DD-r2SCANH predicts that trigonal GaAl2PAs2 (P3m1, trigonal) has a computed band gap of 2.07 eV. DD-PBE0 gives fluorite-type barium fluoride (under biaxial strain of +0.8% in the (110) plane) a computed band gap of 11.36 eV. Experimentally, unstrained BaF2 (Fm-3m) has a band gap of 10.6 eV (probably a direct gap, at 298 K, by two-photon absorption). HSE predicts that Cd2OSe (Pnma) has a computed band gap of 0.41 eV. GGA-PBEsol predicts that monoclinic Ni2Cl5F3 (Cm, monoclinic) (remark: not the ground state) has a computed band gap of 0.22 eV. HSE gives tetragonal Cs2AuCdI (P4/nmm, tetragonal) a computed band gap of 0.00 eV. HSE06+D3(BJ) gives rhombohedral In4Se3S (R3m, rhombohedral) (+1% [11-20] uniaxial strain, lateral dimensions fixed) a computed band gap of 1.17 eV. HISS gives rhombohedral In2GaAl2As5 (R3m, rhombohedral) a computed band gap of 1.42 eV. optB86b-vdW gives tetragonal Ni3CuAl2 (P4/mmm, tetragonal) a computed band gap of 0.00 eV. GGA-PBEsol gives orthorhombic mercuric sulfate (HgSO4) (Pmn21, orthorhombic) a computed band gap of 1.47 eV. As measured, it has a band gap of 4.13 eV (298 K, UV-Vis-NIR transmittance). HSE gives MnWO4 (P-1) (remark: not the ground state) a computed band gap of 3.07 eV. HSE predicts that Ba2Mg2SeS3 (Pmm2) has a computed band gap of 3.07 eV. HSE predicts that beta-cristobalite-type germanium dioxide (I-42d, tetragonal) (uniaxial strain ∥ [001]: +2.4%) has a computed band gap of 5.82 eV. Experimentally, unstrained GeO2 (rutile, P42/mnm) has a band gap of 4.68 eV (10 K, optical absorption). sX-LDA gives tetragonal HfTe (I41md, tetragonal) a computed band gap of 0.00 eV. HSE gives rhombohedral Ge2S3 (R-3, rhombohedral) (uniaxial strain ∥ [0001]: -1%) a computed band gap of 0.81 eV. HSE gives HfAuCu4 (F-43m) (at 4 GPa) a computed band gap of 0.00 eV. HISS predicts that BaAgI3 (C2/m) has a computed band gap of 4.18 eV.